Compound; Space group; Functional; Remark; Result; experiment
rock-salt HfN; Fm3̄m; DFT-r2SCAN; -; "elastic constant C44 130.8 GPa; Poisson's ratio (Hill average) 0.255; longitudinal speed of sound in a polycrystal 6.113 km/s; transverse speed of sound in a polycrystal 3.505 km/s; elastic Debye temperature 513.9 K"; C44 150 GPa (295 K, neutron scattering), Poisson's ratio 0.25 (cubic), Debye temperature 421 K (B1, calorimetric, computed per mole of metal atoms only, low-temperature specific heat)
Al4TeSe2S; R3m; PET-OMat-S+D3(BJ) (machine-learned potential); -; "elastic constant C44 8.66 GPa; Poisson's ratio (Hill average) 0.237"; -
rhombohedral Bi₃AlO₆; R3; SevenNet-0 (machine-learned potential); doubtful: the cell is unstable against strain in DFT; "elastic constant C44 23.01 GPa; Poisson's ratio (Hill average) 0.410; longitudinal speed of sound in a polycrystal 3.475 km/s; transverse speed of sound in a polycrystal 1.357 km/s; elastic Debye temperature 188.0 K"; -
PdPt3; Pm-3m; DFT-PBEsol; -; "elastic constant C44 91.57 GPa; Poisson's ratio (Hill average) 0.378; longitudinal speed of sound in a polycrystal 4.343 km/s; transverse speed of sound in a polycrystal 1.922 km/s; elastic Debye temperature 262.6 K"; -